LiNbO3-type ZnTiO3 (R3c), Mn_Ti, substituted fraction x = 1/8 | DFT-PBEsol | net magnetic moment of the simulation cell (spin only): 3 μ_B | largest atomic spin magnetic moment: 2.461 μ_B
In5Al3P5As3 (P3m1), Se substituting for As (site 1 of 3), 1 in 9 | DFT (r2SCAN) | a-axis length: 4.103 Å | lattice constant c: 27.08 Å | average of the 4 shortest interatomic distances from the doping site: 2.650 Å | relative change in volume per atom: 0.261 %
TaCoCuAl (P4mm) | TM | N(E) within ~0.4 eV of EF: 0.639 states/eV per atom
clinoenstatite-type MgGeO3, Mo_Mg (site 2 of 2), with 12.5% molybdenum | r²SCANh (remark: doubtful: the moment doesn't fit the electron count, so bands are partly filled on this k-mesh) | calculated max. energy gap near EF: 1.779 eV | calculated HOMO-LUMO gap: 0.000 eV | net magnetic moment of the simulation cell (spin only): 2.25 μ_B | largest atomic spin magnetic moment: 1.903 μ_B; vs lab value: undoped MgGeO3 (Pbca): optical gap 5.68 eV (polycrystal, 295 K, diffuse reflectance)